- WRu2Zn [Fm-3m, cubic], (110)-oriented surface, slab thickness = 4.3 Å: DFT (r2SCAN) calculated VBM–CBM gap 0.00 eV
- ordered CdS0.25Se0.75 [Pm, monoclinic], neutral Cd_i center, supercell size: 32 atoms: r2SCAN+D3(BJ) cell spin magnetic moment 0.000 Bohr magnetons, largest local magnetic moment (spin contribution) 0.000 Bohr magnetons
- SrIrZn2 [R-3m, rhombohedral]: SevenNet-0 (machine-learned potential) softest optical mode frequency at q = 0 (negative if unstable) 49.73 1/cm
- MoZnInF6 [P312], (11-20) surface, 11.0 Å film: DFT (LDA) electron affinity 3.73 eV
- V4Pt5Au [P4/mmm, tetragonal], (110)-oriented surface, slab thickness = 7.6 Å: DFT (r2SCAN) vacuum work function 4.93 eV
- BeCuSeTe [Cc]: vdW-DF-cx mean density of states in a window of roughly ±0.4 eV centred on EF 0.555 states/eV per atom
- CaPdZn2Ge [Imm2, orthorhombic], (100)-oriented surface, slab thickness = 8.3 Å: DFT (r2SCAN) (remark: doubtful) mean density of states in a window of roughly ±0.2 eV centred on EF 0.357 states/eV per atom
- HfTi2Al2 [P4/mbm, tetragonal], (100)-oriented surface, slab thickness = 7.4 Å: DFT (r2SCAN) mean nearest-neighbour distance 2.696 Å, extent of the slab's atomic coordinates along the surface normal 6.098 Å, shortest interatomic distance 2.611 Å
- CdHg4Zn3Te8 [Cmm2], neutral Zn vacancy (site 1 of 2), 32-atom cell, from the pure elements: DFT (LDA) (remark: doubtful: it includes the strain energy of another functional's geometry) defect formation energy 1.65 eV
- Ta3Nb2Fe [Cmmm, orthorhombic]: DFT (r2SCAN) mean density of states in a window of roughly ±0.4 eV centred on EF 1.038 states/eV per atom, near-EF spin polarization 7.13 %, largest local magnetic moment (spin contribution) 1.864 Bohr magnetons
- Li2CdSiS4 [I-4]: DFT (LDA) (remark: doubtful: it includes the strain energy of another functional's geometry) formation enthalpy -1.06 eV atom⁻¹
- Ti3V2Mo [Cmmm, orthorhombic]: DFT-PBEsol (remark: not the ground state; doubtful: the cell and its end members may not have kept one structure) mixing energy relative to V5Mo and Ti5Mo in the Cmmm structure 82.29 meV atom⁻¹
- IrB2 [Pmmn, orthorhombic], (100)-oriented surface, slab thickness = 7.8 Å: DFT (r2SCAN) mean nearest-neighbour distance 1.878 Å, extent of the slab's atomic coordinates along the surface normal 6.131 Å, shortest interatomic distance 1.704 Å
- ScRhCoSi2 [I-4m2, tetragonal]: PET-OMat-S (machine-learned potential) formation enthalpy -0.88 eV atom⁻¹
- Hg2Zn6S5Se3 [R3m], neutral S vacancy (site 1 of 5), 48-atom cell, from the pure elements: hybrid DFT (HSE06) defect formation energy 1.31 eV
- BiSb5SeTe8 [Cm]: r2SCAN+D3(BJ) directionally averaged hole effective mass (harmonic mean) 0.184 mₑ
- delafossite ScAgO2 [R-3m, rhombohedral], (11-20)-oriented surface, slab thickness = 9.6 Å: hybrid DFT (HSE06) mean nearest-neighbour distance 2.031 Å, extent of the slab's atomic coordinates along the surface normal 7.987 Å, shortest interatomic distance 1.977 Å
- Ca2BiSbO6 [R3, rhombohedral], neutral Ca_Sb center, 40-atom supercell, elemental reference states: DFT-PBEsol defect formation energy 0.34 eV
- CaMgSe2 [Amm2, orthorhombic]: DFT-PBEsol (remark: doubtful: the cell and its end members may not have kept one structure) mixing energy relative to MgSe and CaSe in the P63mc structure 29.57 meV atom⁻¹
- Co2CuAl3 [P4/mmm], Cd substituting for Cu, 1 in 4: r2SCAN+SOC mean density of states in a window of roughly ±0.4 eV centred on EF 0.417 states/eV per atom
- K2GeF6 [Fm-3m, cubic], (110)-oriented surface, slab thickness = 8.7 Å: DFT (r2SCAN) electron affinity 1.80 eV
- ordered Ag2Se0.25Te0.75 [P1, triclinic], neutral V_Ag center (next to 3 Ag, 1 Se and 3 Te), 24-atom supercell, elemental reference states: hybrid DFT (HSE06) (remark: doubtful: it includes the strain energy of another functional's geometry) defect formation energy 0.67 eV
- anatase TiO2, H_O center, with 5% hydrogen: DFT (r2SCAN) unit-cell parameter a 3.793 Å, c-axis length 9.513 Å, average bond length at the dopant site (3 nearest neighbors) 2.046 Å, volume change per atom 0.077 %
- zircon-type LuVO4 [I41/amd], P substituting for O, 1 in 24: AK13 calculated largest Eg near the Fermi energy 1.191 eV, calculated E_LUMO − E_HOMO 1.191 eV [lab value: undoped LuVO4 (I41/amd): band gap 3.87 eV (luminescence excitation spectra)]